Computed values

Ni2HfSrSb2 (space group R3m, rhombohedral); BLYP; volume 23.4 Å³/atom
MgAg2In (space group Fm-3m); PET-MAD-S 1.6 (machine-learned potential); volume 18.8 Å³/atom
Mg2GeZnS4 (space group P4mm), +4.5% shear strain between [100] and [001]; r2SCAN meta-GGA; shear stress 1.997 GPa
omega-Ti; CHGNet 0.3.0 (machine-learned potential); volume 17.4 Å³/atom; vs experiment: Ti (P63/mmc): volume = 17.66 Å³/atom (diffraction)
GeZnSe2 (space group P4mm, tetragonal), at p = 6 GPa; rev-vdW-DF2; lattice constant a 4.788 Å; lattice constant c 3.486 Å; density 6.151 g/cm³
beta-Ga2O3 (space group C2/m), +2% uniaxial strain along [010], other dimensions held; GFN1-xTB (tight binding); energy relative to the unstrained cell 2.950 meV/atom; uniaxial stress, positive in tension 4.148 GPa
Ge2As2Te5 (space group P-3m1), -1.2% biaxial strain in the (0001) plane; DFT-LDA; volume 25.6 Å³/atom
β-HfNI; MACE-MPA-0+D3(BJ) (machine-learned potential) (remark: without LO-TO splitting); top optical phonon 562 cm-1
L12 Ni3Ge (space group Pm-3m); r2SCAN meta-GGA; mean Fermi velocity 1.678 10⁵ m/s
HfWSe4 (space group P-6m2, hexagonal); r2SCAN meta-GGA; density of states within about 0.2 eV of the Fermi level 0.131 states/eV per atom
Zn2CdTe3 (space group P3m1, trigonal), +2% [1-100] uniaxial strain; r2SCAN meta-GGA; mean electron mass 0.10 m_e
Ba2TiSnO6 (space group P4/mmm), at 3 GPa; PBE0; theoretical band gap 4.04 eV
Cr3AgYO8 (space group P3m1, trigonal); PBE+U; volume 12.3 Å³/atom
WTe2, atomically thin sheet; LAK; electron affinity 3.60 eV
BiCuK2F6 (space group P4/mmm, tetragonal); PET-MAD-S 1.6 (machine-learned potential); elastic constant C11 130.3 GPa; elastic constant C12 29.61 GPa; elastic constant C13 23.96 GPa; elastic constant C33 38.11 GPa; elastic constant C44 -6.55 GPa
Co3Mn3S8 (space group R-3m, rhombohedral), biaxially strained by +1.2% in the (0001) plane; BLYP; net moment 0.43 μB/atom